ZrSn3Se8 [R-3m], on the lattice of ZrSn3S8
functional: PBEsol
shear modulus (Hill average): 21.11 GPa
Young's modulus (Hill average): 56.45 GPa
elastic constant C11: 90.70 GPa
elastic constant C12: 43.51 GPa
elastic constant C13: 42.44 GPa
elastic constant C33: 81.85 GPa

MoRhIr<sub>2</sub> [P3m1]
functional: SevenNet-0 (machine-learned potential)
shear modulus (Hill average): 56.98 GPa
Young's modulus (Hill average): 160.4 GPa
elastic constant C11: 365.4 GPa
elastic constant C12: 271.4 GPa
elastic constant C13: 228.5 GPa
elastic constant C33: 410.6 GPa

Mg3Sn [P63/mmc]
functional: PET-OMat-S (machine-learned potential)
shear modulus (Hill average): 14.18 GPa
Young's modulus (Hill average): 38.20 GPa
Poisson's ratio (Hill average): 0.347
longitudinal speed of sound in a polycrystal: 4.152 km/s
transverse speed of sound in a polycrystal: 2.010 km/s
elastic Debye temperature: 237.7 K

ordered Ta<sub>0.5</sub>Nb<sub>0.5</sub>C [P-6]
functional: SevenNet-0 (machine-learned potential)
shear modulus (Hill average): 80.52 GPa
Young's modulus (Hill average): 221.5 GPa
elastic constant C11: 375.2 GPa
elastic constant C12: 261.1 GPa
elastic constant C13: 230.1 GPa
elastic constant C33: 486.8 GPa

ZrAlC<sub>2</sub> [P4/mmm]
functional: PET-OMAD-S (machine-learned potential)
shear modulus (Hill average): 105.1 GPa
Young's modulus (Hill average): 267.2 GPa
elastic constant C11: 384.8 GPa
elastic constant C12: 117.0 GPa
elastic constant C13: 103.4 GPa
elastic constant C33: 341.7 GPa

Ta<sub>3</sub>W<sub>3</sub>N<sub>4</sub> [P4mm]
functional: MACE-MPA-0 (machine-learned potential)
shear modulus (Hill average): 97.02 GPa
Young's modulus (Hill average): 262.4 GPa
elastic constant C11: 506.6 GPa
elastic constant C12: 348.6 GPa
elastic constant C13: 195.6 GPa
elastic constant C33: 326.3 GPa

In<sub>2</sub>Ga<sub>2</sub>As<sub>3</sub>Bi [P3m1]
functional: PET-OMat-S (machine-learned potential)
shear modulus (Hill average): 17.67 GPa
Young's modulus (Hill average): 46.61 GPa
elastic constant C11: 61.05 GPa
elastic constant C12: 29.77 GPa
elastic constant C13: 30.84 GPa
elastic constant C33: 86.63 GPa

Hg<sub>5</sub>ZnSSe<sub>5</sub> [Pm]
functional: Stillinger-Weber (force field)
shear modulus (Hill average): 20.96 GPa
Young's modulus (Hill average): 56.04 GPa
Poisson's ratio (Hill average): 0.337
longitudinal speed of sound in a polycrystal: 3.309 km/s
transverse speed of sound in a polycrystal: 1.642 km/s
elastic Debye temperature: 183.8 K

Sc<sub>4</sub>In<sub>3</sub>N<sub>7</sub> [C2/m]
functional: SevenNet-l3i5 (machine-learned potential)
shear modulus (Hill average): 100.4 GPa
Young's modulus (Hill average): 255.6 GPa
Poisson's ratio (Hill average): 0.272
longitudinal speed of sound in a polycrystal: 7.288 km/s
transverse speed of sound in a polycrystal: 4.077 km/s
elastic Debye temperature: 586.7 K

wurtzite AlP [P63mc]
functional: GFN1-xTB (tight binding)
shear modulus (Hill average): 37.06 GPa
Young's modulus (Hill average): 94.31 GPa
elastic constant C11: 123.2 GPa
elastic constant C12: 48.68 GPa
elastic constant C13: 34.30 GPa
elastic constant C33: 141.0 GPa

2H-elemental silver, initial structure: hcp
functional: PET-OMAD-S (machine-learned potential)
shear modulus (Hill average): 40.87 GPa
Young's modulus (Hill average): 109.6 GPa
energy relative to the fcc structure: 6.94 meV/atom
Poisson's ratio (Hill average): 0.341
longitudinal speed of sound in a polycrystal: 3.965 km/s
transverse speed of sound in a polycrystal: 1.948 km/s
expt.: Ag (Fm-3m): shear modulus = 27 GPa, Young's modulus = 83 GPa (polycrystal, annealed, commercial purity), longitudinal speed of sound = 3.78 km/s, transverse speed of sound = 1.61 km/s (isotropic); Ag (fcc, Fm-3m): Poisson's ratio = 0.37

PtCuAl<sub>3</sub> [P3m1]
functional: PET-OMAD-S (machine-learned potential)
shear modulus (Hill average): 62.36 GPa
Young's modulus (Hill average): 159.4 GPa
elastic constant C11: 195.2 GPa
elastic constant C12: 85.08 GPa
elastic constant C13: 63.01 GPa
elastic constant C33: 271.1 GPa

CuGaSeTe [P4/mmm]
functional: MACE-MPA-0 (machine-learned potential)
shear modulus (Hill average): 26.85 GPa
Young's modulus (Hill average): 69.38 GPa
elastic constant C11: 97.85 GPa
elastic constant C12: 57.26 GPa
elastic constant C13: 30.27 GPa
elastic constant C33: 79.77 GPa

CSi<sub>2</sub>N<sub>4</sub> [P2<sub>1</sub>/m]
functional: PET-OMAD-S (machine-learned potential)
shear modulus (Hill average): 124.7 GPa
Young's modulus (Hill average): 322.6 GPa
Poisson's ratio (Hill average): 0.294
Vickers hardness (empirical estimate): 18.83 GPa
longitudinal speed of sound in a polycrystal: 11.43 km/s
transverse speed of sound in a polycrystal: 6.175 km/s

KBiHf2O6 [Amm2]
functional: MACE-MPA-0+D3(BJ) (machine-learned potential)
shear modulus (Hill average): 73.46 GPa
Young's modulus (Hill average): 187.5 GPa
Poisson's ratio (Hill average): 0.276
longitudinal speed of sound in a polycrystal: 5.390 km/s
transverse speed of sound in a polycrystal: 2.998 km/s
elastic Debye temperature: 410.1 K

GeSc<sub>2</sub>Se<sub>2</sub>Te<sub>2</sub> [R3m]
functional: PET-MAD-S 1.6 (machine-learned potential)
shear modulus (Hill average): 6.51 GPa
Young's modulus (Hill average): 17.72 GPa
elastic constant C11: 44.27 GPa
elastic constant C12: 26.38 GPa
elastic constant C13: 10.54 GPa
elastic constant C33: 24.07 GPa

Nb (niobium metal)
functional: MEAM (force field)
shear modulus (Hill average): 31.96 GPa
Young's modulus (Hill average): 90.32 GPa
elastic constant C11: 243.1 GPa
elastic constant C12: 138.2 GPa
elastic constant C44: 22.66 GPa
expt.: shear modulus = 37.5 GPa (bcc, polycrystal, 298 K), Young's modulus = 104.9 GPa (bcc, polycrystal, 298 K), C11 = 242 GPa (bcc), C12 = 134.5 GPa (bcc, single crystal, 300 K), C44 = 29 GPa (bcc)

K<sub>3</sub>Cl<sub>2</sub>Br [I4/mmm]
functional: PBE
shear modulus (Hill average): 8.64 GPa
Young's modulus (Hill average): 22.01 GPa
elastic constant C11: 27.00 GPa
elastic constant C12: 15.47 GPa
elastic constant C13: 5.79 GPa

Ca<sub>2</sub>GeO<sub>4</sub> (calcium orthogermanate) [P2<sub>1</sub>/c]
functional: PBEsol
shear modulus (Hill average): 34.80 GPa
Young's modulus (Hill average): 90.26 GPa
Poisson's ratio (Hill average): 0.297
longitudinal speed of sound in a polycrystal: 5.754 km/s
transverse speed of sound in a polycrystal: 3.092 km/s

SrMnCoAs2 [I-4m2]
functional: MACE-MPA-0 (machine-learned potential)
shear modulus (Hill average): 30.49 GPa
Young's modulus (Hill average): 78.62 GPa
elastic constant C11: 125.1 GPa
elastic constant C12: 32.22 GPa
elastic constant C13: 50.25 GPa
elastic constant C33: 64.55 GPa

CuAlSi<sub>2</sub>N<sub>4</sub> [I-4]
functional: PET-OMAD-S+D3(BJ) (machine-learned potential)
shear modulus (Hill average): 113.4 GPa
Young's modulus (Hill average): 293.0 GPa
elastic constant C11: 330.2 GPa
elastic constant C12: 193.5 GPa
elastic constant C13: 182.6 GPa
elastic constant C33: 334.8 GPa

Co<sub>5</sub>Ni<sub>2</sub>SiGe<sub>3</sub> [P-6m2]
functional: PET-OMat-S (machine-learned potential)
shear modulus (Hill average): 57.64 GPa
Young's modulus (Hill average): 155.4 GPa
elastic constant C11: 264.1 GPa
elastic constant C12: 172.5 GPa
elastic constant C13: 97.21 GPa
elastic constant C33: 275.3 GPa

InGaAlAs<sub>3</sub> [P3m1]
functional: GFN1-xTB (tight binding)
shear modulus (Hill average): 17.58 GPa
Young's modulus (Hill average): 48.07 GPa
elastic constant C11: 92.34 GPa
elastic constant C12: 45.92 GPa
elastic constant C13: 42.66 GPa
elastic constant C33: 96.85 GPa

HfTaC<sub>2</sub> [P4/mmm]
functional: PET-OMat-S (machine-learned potential)
shear modulus (Hill average): 193.1 GPa
Young's modulus (Hill average): 468.2 GPa
elastic constant C11: 515.8 GPa
elastic constant C12: 181.9 GPa
elastic constant C13: 111.8 GPa
elastic constant C33: 598.0 GPa
expt.: HfTaC2 (alloy, Fm-3m): Young's modulus = 549 GPa (95.7% dense)